DFT results

When BaGeF4 in P4/nmm is calculated with HSE06@PBE, the calculated smallest direct gap is 5.156 eV. When K2Zn6O7 in P42/mnm (-1.5% biaxial strain in the (100) plane) is calculated with HSE06 hybrid DFT, the calculated smallest direct gap is 2.497 eV. We ran PET-OMat-S (machine-learned potential) on TaW<sub>4</sub> in C2/m (-2.4% biaxial strain in the (001) plane) and found that its volume is 16.1 Å³/atom. When cubic vanadium(IV) carbide is calculated with DFT (PBEsol), the density of states within about 0.2 eV of the Fermi level is 0.542 states/eV per atom, the mean Fermi velocity is 4.833 10⁵ m/s, the shear modulus (Hill average) is 234.6 GPa, the Young's modulus (Hill average) is 568.7 GPa, the elastic constant C11 is 712.8 GPa and the elastic constant C12 is 137.9 GPa. Experimentally, it has a shear modulus of 163 GPa (polycrystal, 298 K) and a Young's modulus of 422 GPa. When CuNb<sub>2</sub> in P4/mmm is calculated with PW91, the density of states within about 0.2 eV of the Fermi level is 0.744 states/eV per atom and the mean Fermi velocity is 4.255 10⁵ m/s. When CsI<sub>6</sub>RbZr in F-43m is calculated with DFT (PBE), the Poisson's ratio (Hill average) is 0.289, the longitudinal speed of sound in a polycrystal is 1.808 km/s, the transverse speed of sound in a polycrystal is 0.984 km/s and the elastic Debye temperature is 90.11 K. We ran PET-MAD-S 1.6 (machine-learned potential) on CGe<sub>3</sub>Si<sub>3</sub> in Cm and found that its formation energy is 0.22 eV/atom. When Al<sub>2</sub>Ta in P6<sub>2</sub>22 (at 4 GPa) is calculated with r2SCAN meta-GGA, the density of states within about 0.2 eV of the Fermi level is 0.593 states/eV per atom. When RuO2 in I41/amd is calculated with GFN1-xTB (tight binding), the volume is 12.2 Å³/atom. As measured, RuO2 (P42/mnm) has a volume of 10.45 Å³/atom (diffraction). We ran DFT (PBE) on ordered Sn<sub>0.25</sub>Si<sub>0.625</sub>Ge<sub>0.125</sub> in P3m1 and found that its density of states within about 0.2 eV of the Fermi level is 0.062 states/eV per atom. When Al<sub>2</sub>CaHfO<sub>6</sub> in Imm2 is calculated with DFT (PBE), the volume is 10.2 Å³/atom. We ran PET-MAD-S 1.6 (machine-learned potential) on copper and found that its longitudinal speed of sound in a polycrystal is 4.555 km/s, its transverse speed of sound in a polycrystal is 2.195 km/s and its elastic Debye temperature is 325.8 K. When it is measured, the longitudinal speed of sound is 4700 m/s (mean value), the transverse speed of sound is 2270 m/s (298 K, rolled) and the Debye temperature is 343 K (low-temperature value).